Computed values

| Crystal | Space group | experiment | Functional | ΔH_f [eV per atom] |
|---|---|---|---|---|
| Pt9Ag17Hg | R3m | - | r²SCAN | -0.1 |
| magnesium wolframate | C2/m, no. 12 | MgWO4 (P2/c): formation enthalpy = -366.3 kcal/mol (298 K) | r²SCAN | -2.6 |
| Pd3RhSi8 | Pm-3m, no. 221 | - | r²SCAN | -0.3 |
| In3PtNa3O8 | C2/m, no. 12 | - | r²SCAN | -1.6 |
| InFe4Mn | P-1, no. 2 | - | r²SCAN | 0.1 |
| Ruddlesden-Popper distrontium titanate | I4/mmm, no. 139 | formation enthalpy = -2288 kJ/mol (298 K, Kubaschewski's thermochemical tables) | r²SCAN | -3.3 |
| GeMo31S64 | P-6m2, no. 187 | - | r2SCAN+rVV10 | -0.9 |
| Mg2ZrIr3 | Cmmm | - | PBEsol | -0.6 |